Compound & Symmetry & Case & measured & Theory & Remark & Atomic volume [Å³ per atom] \\
\hline
orthorhombic Sn2Pb3Si3 & #35 & -0.5% biaxial strain in the (001) plane & - & DFT-r2SCAN & - & 30.8 \\
HfW2S2Se4 & P3m1 & - & - & rVV10 & - & 21.8 \\
monoclinic Sc6Bi2SbS3 & #12 & +1.6% uniaxial strain along [010] & - & rMS-RPBEl & - & 22.2 \\
orthorhombic YTaN2O & #42 & - & - & DFT-r2SCAN & - & 12.4 \\
trigonal Sb3AlAs4 & #156 & - & - & SCAN0 & doubtful: it relaxed to a cell whose proportions differ from the given one's by over 8% & 33.4 \\
AgAu2PSe4 & I222 & at 1.5 GPa & - & HISS & - & 24.2 \\
tetragonal Au3Cu & #139 & +1.2% biaxial strain in the (100) plane & unstrained Au3Cu (Pm-3m): volume 17.07 Å³/atom (diffraction) & DFT-r2SCAN & - & 16.2 \\
hexagonal Ni3In2Au & #191 & - & - & AM05 & - & 16.3 \\
trigonal ordered PtS0.5SeTe0.5 & #156 & - & - & rVV10 & - & 23.1 \\
trigonal InGa5P4As2 & #156 & - & - & GFN1-xTB (tight binding) & - & 23.3 \\
orthorhombic Nb3Mo5 & #38 & - & - & PET-OMat-S (machine-learned potential) & - & 16.6 \\
cubic ordered Zn0.75Hg0.25S & #215 & - & - & rev-vdW-DF2 & - & 21.6 \\
tetragonal FeNiP & #129 & - & - & rev-vdW-DF2 & - & 11.3 \\
4H-ZnS & - & +1.2% uniaxial strain along [11-20] & unstrained ZnS (4-layer polytype, P63mc): volume 19.81 Å³/atom (diffraction) & Stillinger-Weber (force field) & - & 19.8 \\
MgZr2 & C2/m & - & - & DFT-HSE06 & - & 23.5 \\
tetragonal Zr3Sc3Ru2Pd4 & #139 & -1.6% biaxial strain in the (110) plane & - & DFT-r2SCAN & - & 17.4 \\